DFT results

| Crystal | Space group | System | Theory | Remark | Result | experimental value |
|---|---|---|---|---|---|---|
| AuInO2 | P4mm | - | rev-vdW-DF2 | - | lattice constant a 3.978 Å; lattice constant c 3.567 Å; density 10.11 g/cm³; mean distance to the nearest neighbour 2.213 Å | - |
| ordered NbAs0.5P1.5 | Cm | - | DFT-PBE | - | lowest optical phonon at the zone centre (negative if imaginary) 151.4 cm⁻¹ | - |
| ordered GaP0.5Sb0.5 | R3m | - | DFT (LDA) | - | density of states within about 0.4 eV of the Fermi level 0.077 states/eV per atom | - |
| ZrCo2 | Fd-3m | - | DFT-PBE | - | volume 13.7 Å³/atom | volume = 13.89 Å³/atom (diffraction) |
| BC8 Ge | - | +1.5% equibiaxial strain in (110) | DFT-r2SCAN | - | calculated band gap 0.00 eV | - |
| Sr2OCl2 | Cmmm | - | DFT-PBE | doubtful | hole mass (harmonic mean over directions) 2.185 m_e | - |
| VW | Pm-3m | - | DFT-r2SCAN | doubtful: it includes the strain energy of another functional's geometry | energy relative to the Cmmm structure -6.95 meV/atom | - |
| Ta2WCN2 | P-6m2 | - | PET-OMat-S (machine-learned potential) | - | formation energy -0.66 eV/atom | - |